DFT results

hexagonal Gd2O3 (space group P-3m1) by PBEsol+U -> largest spin moment on one atom 6.996 μB
Y2Mn2O7 (space group Fd-3m), -1.5% uniaxial strain along [001] by PBEsol -> largest spin moment on one atom 2.473 μB, energy relative to the unstrained cell 2.204 meV/atom, uniaxial stress, positive in tension -4.235 GPa
SrPbCrNbO6 (space group F-43m) by PBEsol -> largest spin moment on one atom 2.510 μB
EuPt6Ga2Al4 (space group Immm) by PBE+U -> largest spin moment on one atom 6.700 μB
MgNiCr3O8 (space group P2_1) by PBE+U -> largest spin moment on one atom 2.230 μB
alpha-CoSO4, at 4.5 GPa by PBE -> largest spin moment on one atom 2.485 μB; vs measured: CoSO4 (α, Cmcm) at ambient pressure: ordered moment 3.3 μB (for Co, 4.2 K)
MnWO4 (space group P2/c), spins alternating (001) planes by r2SCAN -> largest spin moment on one atom 4.383 μB; vs measured: MnWO4 (P2/c): ordered moment 4.6 μB (for Mn, at a low temperature, by neutron powder diffraction, on a polycrystal)
Mo6Mn4Ru5 (space group P4_2/mnm) by PBE -> largest spin moment on one atom 2.800 μB
Li5Co5B2 (space group F-43m) by PBE -> largest spin moment on one atom 1.450 μB
EuOs2Ga10 (space group Cmcm) by PBE+U -> largest spin moment on one atom 6.710 μB
MnNiZn2Te4 (space group Pmm2), biaxially strained by +2% in the (001) plane by TASK -> largest spin moment on one atom 4.454 μB
WV3O8 (space group C2/m) by HSE06 -> largest spin moment on one atom 1.782 μB
VCuI2H (space group P2/m) by PBEsol (remark: doubtful: differences from other cells or methods may come from unequal k-meshes, smearings or other settings) -> largest spin moment on one atom 1.766 μB
HfMnPt (space group P-62c) by PBE -> largest spin moment on one atom 3.310 μB
Ca3ZnCrO6 (space group R-3c) by r2SCAN -> largest spin moment on one atom 1.930 μB
MoSn2Se6 (space group C2/m) by HSEsol (remark: not the ground state) -> largest spin moment on one atom 1.363 μB
beta-VSO5 (space group Pnma) by PBE+U -> largest spin moment on one atom 1.080 μB
Li5Cr4FeO10 (space group R-3m) by r2SCAN -> largest spin moment on one atom 4.120 μB
V5Co4As4 (space group I4/m) by PBE -> largest spin moment on one atom 0.930 μB
Fe3GaO6 (space group R3), biaxially strained by +0.5% in the (0001) plane by PBEsol -> largest spin moment on one atom 3.992 μB
rutile-type MnF2 by PBEsol+U -> largest spin moment on one atom 4.546 μB; vs measured: ordered moment 5 μB (rutile, for Mn)
Mn2P2S3Se3 (space group R3) by vdW-DF-cx -> largest spin moment on one atom 4.214 μB; vs measured: MnPS1.5Se1.5 (alloy, layered rhombohedral, MnPSe3 type, R-3): ordered moment 4.37 μB (for Mn, 15 K, neutron magnetic PDF)
K3NiF6 (space group P-1) by PBE+U -> largest spin moment on one atom 2.330 μB
VAsCl, sheet by PBEsol -> largest spin moment on one atom 0.711 μB